Crystal  Space group  Case  Theory  Remark  Atomic volume [A^3/atom]  experiment
HfZr₄TaN₆  P3m1, trigonal  -  PET-MAD-S 1.6 (machine-learned potential)  -  11.7  -
HfSn2S4Se2  Cm  -  r2SCAN+D3(BJ)  -  24.1  -
Ba₅SrS₂Se₄  C2/m, monoclinic  -  PBEsol  -  33.1  -
SrTiN₂  I-42d, tetragonal  -  r2SCAN  -  15.6  -
BaRhCl₆  R-3m, rhombohedral  -  SevenNet-l3i5 (machine-learned potential)  -  26.9  -
Zn₃S₂Te  P3m1, trigonal  -1.5% biaxial strain in the (0001) plane  Stillinger-Weber (force field)  -  22.6  -
Hf₂GeS₄Se₂  Cm, monoclinic  -  SevenNet-0+D3(BJ) (machine-learned potential)  -  22.0  -
WGe₂ (tungsten digermanide)  I4/mmm, tetragonal  +2% biaxial strain in the (001) plane  HSE06  -  15.4  -
MnHfCl₆  R-3, rhombohedral  -  r2SCAN  -  24.4  -
In₃GaAlN₅  R3m, rhombohedral  -1.5% biaxial strain in the (10-10) plane  PET-OMat-S (machine-learned potential)  -  13.8  -
Zr₂CoSi₂  C2/m, monoclinic  -3% uniaxial strain along [100]  r2SCAN  -  15.7  -
Au  Fm-3m  -  PET-MAD-S 1.6 (machine-learned potential)  -  17.8  volume = 16.96 Å³/atom (diffraction)
HfRe  Pm-3m, cubic  -  AM05  -  17.0  -
PdAl₂  Fm-3m, cubic  +3.6% biaxial strain in the (001) plane  LAK  -  18.1  -
PdB  P4/nmm, tetragonal  -  PET-OMAD-S (machine-learned potential)  -  10.9  -
KAcPH  P4/nmm, tetragonal  -  r2SCAN  -  23.3  -
GaAlB2N4  Amm2  -  r2SCAN  -  8.2  -
MgSnSe₂  R-3m, rhombohedral  at 2 GPa  SevenNet-0 (machine-learned potential)  -  23.5  -
SnO₂ (tin dioxide)  P2₁/c, monoclinic  -  HSE06  -  12.0  SnO2 (P42/mnm): volume = 11.92 Å³/atom (diffraction)
LiMgPdSn-type CrFeCoGa  -  -  PBEsol  doubtful  11.5  -
Gd₃ScO  Pm-3m, cubic  at 4.5 GPa  PBEsol  not the ground state  21.2  -
Si₅CGe₄  I-4m2, tetragonal  -  PBEsol  -  18.6  -
rhombohedral graphite (carbon)  R-3m, rhombohedral  -  rev-vdW-DF2  -  8.8  volume = 8.74 Å³/atom (diffraction)
ScCo₃B₂  P6/mmm, hexagonal  +1% uniaxial strain along [11-20]  r2SCAN  -  10.1  unstrained ScCo3B2 (P6/mmm): volume = 10.23 Å³/atom (diffraction)
Ta₄Nb₃  P6/mmm, hexagonal  -  HSE06  -  18.4  -
Ca₃Al₂Te₆  R3, rhombohedral  -  PET-OMAD-S (machine-learned potential)  -  36.7  -
MgAgTe₂  Amm2, orthorhombic  -  r2SCAN  -  27.4  -
Pb2SeTe  R-3m  -  CHGNet 0.3.0 (machine-learned potential)  -  32.7  -
SnPb₃S₃Se  Cm, monoclinic  -  AM05  -  25.9  -
Hf₂Pb  I4/mcm, tetragonal  -  HSE06  -  23.1  -
NiAg₈  I4/mmm, tetragonal  -  PBEsol  -  15.9  -
ordered Sn₀.₂₅Si₀.₇₅  Cm, monoclinic  -  PET-MAD-S 1.6 (machine-learned potential)  -  23.4  -